Crystal & Space group & System & expt. & Theory & Remark & net magnetic moment μ [μB per atom] \\
\hline
TaNbVO6 & Cm & spins up-up-down & - & DFT (PBEsol) & - & 0.1 \\
GdAg2In & Fm-3m & +4.5% shear strain between [110] and [001] & - & r2SCAN meta-GGA & - & 1.8 \\
C8H20AsLiO4 & C2/c & - & - & PBEsol+D3(BJ) & - & 0.1 \\
VGeO4 & Pmmn & - & - & r2SCAN meta-GGA & - & 0.2 \\
C30H16N9 & P-1 & at 1 GPa & - & r2SCAN meta-GGA & - & 0.0 \\
BaMn2Ge2 & I4/mmm & -1% biaxial strain in the (001) plane & - & DFT (PBEsol) & - & 0.8 \\
Li2MgCoN2 & R3m & - & - & HSEsol & not the ground state & 0.5 \\
Fe3N2 & I4/mmm & - & - & PBEsol+SOC & - & 1.1 \\
Cd2CrAl3O8 & R-3m & +3.38% shear strain between [11-20] and [0001] & - & HLE17 & - & 0.2 \\
RbCrSnSe4 & P1 & P1 order with 67% unlike pairs & - & HSE06 hybrid DFT & - & 0.4 \\
Ta2MnSe4 & C2/m & spins up-up-down & - & LDA (VWN) & - & 0.2 \\
CrFe2Ni5 & I4/mmm & -3% biaxial strain in the (001) plane & - & DFT (PBEsol) & doubtful & 0.6 \\
PrGaO3 & Pm-3m & - & - & DFT-LDA & - & 0.4 \\
IrRh2Co2Pt3 & Fmmm & - & - & r2SCAN meta-GGA & - & 0.8 \\
MgCrF5 & C2/c & spins up-up-down-down & - & WC & - & 0.0 \\
Fe5Co2 & C2/m & - & - & PBEsol+SOC & - & 2.3 \\
Eu2Rh2Al8SiGe3 & I4mm & - & - & DFT (PBEsol) & - & 0.9 \\
LaNiO2 & P4/mmm & at 15 GPa & - & PBEsol+U & - & 0.2 \\
Mo3Co4Sn2 & P-3m1 & +1.12% shear strain between [1-100] and [0001] & - & r2SCAN+rVV10 & - & 0.8 \\
NpSO5 & - & free-standing 2D crystal, +2.4% biaxial strain in its plane & - & HISS & - & 0.1 \\
Hf2CoPd9 & P4/mmm & - & - & PBEsol+SOC & - & 0.2 \\
Mn2Au3 & I4/mmm & - & - & rSCAN & - & 1.7 \\
NiTiO3 & R32 & R32 order with 75% unlike pairs & NiTiO3 (R-3): saturation moment per atom 0.446 μB (in a saturating field, 1.5 K, pulsed-field magnetisation) & HSE06 hybrid DFT & - & 0.4 \\
MoZrTi2O8 & P422 & at 3 GPa & - & rMS-RPBEl & - & 0.2 \\